First-principles data

Task: estimate the HSE result for BMg3N3 in P4/mmm (+1% biaxial strain in the (001) plane).
Answer: unit cell dimension a 3.107 Å, lattice constant c 7.831 Å, ρ 2.762 g cm⁻³, average distance from each atom to its closest neighbor 1.748 Å, shortest N–X distance (X in the first shell) 1.339 Å and longest N–neighbour distance in the first coordination sphere 2.197 Å
Experimentally, BMg3N3 (hexagonal, Mg3BN3(I), low-pressure phase, P63/mmc) has a density of 2.4 g/cm³ (calculated from lattice parameters).

Q: What does GGA-PBEsol give for CoFe4NiPt6 in P4/mmm (at 2 GPa)?
A: The unit cell dimension a is 2.671 Å, the lattice constant c is 44.16 Å, the ρ is 15.93 g cm⁻³, the average distance from each atom to its closest neighbor is 2.631 Å, the shortest Ni–X distance (X in the first shell) is 2.620 Å and the longest Ni–neighbour distance in the first coordination sphere is 2.671 Å.

Q: What does r²SCAN give for Cu3In3Ni2Pd4 in P3m1 (at 9 GPa)?
A: The unit cell dimension a is 4.291 Å, the lattice constant c is 10.50 Å, the ρ is 10.69 g cm⁻³, the average distance from each atom to its closest neighbor is 2.544 Å, the shortest Pd–X distance (X in the first shell) is 2.536 Å and the longest Pd–neighbour distance in the first coordination sphere is 3.174 Å.

Q: What does HSE give for Ag2In2Te3Se in Pc?
A: The unit cell dimension a is 7.386 Å, the b is 7.811 Å, the lattice constant c is 11.64 Å, the ρ is 5.764 g cm⁻³, the average distance from each atom to its closest neighbor is 2.703 Å and the β (conventional cell) is 128.9 °.

Task: estimate the r²SCAN result for As3CdCsO6 in R3.
Answer: unit cell dimension a 9.794 Å, lattice constant c 7.988 Å, ρ 4.249 g cm⁻³ and average distance from each atom to its closest neighbor 1.899 Å

Task: estimate the HSE result for ramsdellite O2Ti in Pnma (+2% biaxial strain in the (100) plane).
Answer: unit cell dimension a 9.284 Å, b 3.013 Å, lattice constant c 4.991 Å, ρ 3.800 g cm⁻³, average distance from each atom to its closest neighbor 1.889 Å and shortest O–X distance (X in the first shell) 1.878 Å
Measurements on O2Ti (Pnma) find a = 9.459, b = 2.958, c = 4.902 Å (diffraction, on the paper's own axes). Measurements on unstrained O2Ti (O2Ti-R (ramsdellite), Pnma) find a density of 3.87 g/cm³.

Task: estimate the r²SCAN result for CuMo2O8Zn in P-1 (at 4 GPa).
Answer: unit cell dimension a 4.726 Å, b 5.702 Å, lattice constant c 6.181 Å, ρ 5.701 g cm⁻³, average distance from each atom to its closest neighbor 1.823 Å and shortest O–X distance (X in the first shell) 1.750 Å

Task: estimate the HSE result for chalcopyrite CuAlS2 in I-42d.
Answer: unit cell dimension a 5.330 Å, lattice constant c 10.46 Å, ρ 3.458 g cm⁻³, average distance from each atom to its closest neighbor 2.276 Å, shortest S–X distance (X in the first shell) 2.258 Å and longest S–neighbour distance in the first coordination sphere 2.330 Å
Measurements on CuAlS2 (I-42d) find a = 5.323 Å and a density of 3.47 g/cm³ (chalcopyrite).